Simulation summary

crystal	space group	case	method	remark	result	experimental value
Ga₂AlNa₃O₆	C2/m	-	DFT (r2SCAN)	-	frequency of the lowest Γ-point optical mode (negative values denote imaginary frequencies) 170.6 cm⁻¹; mean electronic dielectric constant ε∞ 3.127; polarization-averaged long-wavelength refractive index 1.768	-
Pt₈Sc	I4/mmm	-	r2SCAN-L	-	volume per atom 16 Å³/atom	-
Sr₄Sb₂O	I4mm	-	DFT (PBEsol)	-	C13 25.66 GPa; C33 56.47 GPa; C44 24.85 GPa; Voigt-Reuss-Hill Poisson ratio ν_VRH 0.234; polycrystalline longitudinal elastic wave velocity vl 4.018 km s⁻¹; transverse elastic wave velocity in the polycrystal 2.369 km s⁻¹	-
Sn₃SSe₅	R3	applied [11̄00]–[112̄0] shear of +1.2%	r2SCAN+D3(BJ)	without LO-TO splitting	highest phonon wavenumber at q = 0 (without LO–TO splitting) 293 cm⁻¹	-
HfSi4C5	P3m1	-	hybrid DFT (HSE06)	-	calculated minimum direct band gap 2.112 eV; hole conductivity effective mass (directional harmonic mean) 0.650 m0	-
CdAg2SnTe4	I-42m	-	MACE-MPA-0 (machine-learned potential)	-	C44 14.76 GPa; Voigt-Reuss-Hill Poisson ratio ν_VRH 0.360; polycrystalline longitudinal elastic wave velocity vl 2.882 km s⁻¹; transverse elastic wave velocity in the polycrystal 1.348 km s⁻¹; Debye temperature ΘD from the average sound velocity 138.1 K	-
NiRh₂ZnC	P4/mmm	-	HISS	-	volume per atom 12 Å³/atom	-
Ru₃Mn₃NbTa₂Ti₃	Cmm2	-	hybrid DFT (HSE06)	-	calculated band gap 0.0 eV	-
ScAlN2	R-3m	at 16 GPa	DFT (PBEsol)	-	volume per atom 9 Å³/atom	-
Nb₅TiC₃	P31m	-	DFT (r2SCAN)	-	volume per atom 14 Å³/atom	-
Pb5Si3	Amm2	-	DFT (r2SCAN)	-	N(E) within ~0.4 eV of EF 0.396 states/eV per atom; highest Gamma-point phonon wavenumber of the calculated cell 447.3 cm⁻¹	-
K₂Te	P4/nmm	-	DFT (PBEsol)	-	volume per atom 41 Å³/atom	K2Te (Fm-3m): volume = 46.50 Å³/atom (diffraction)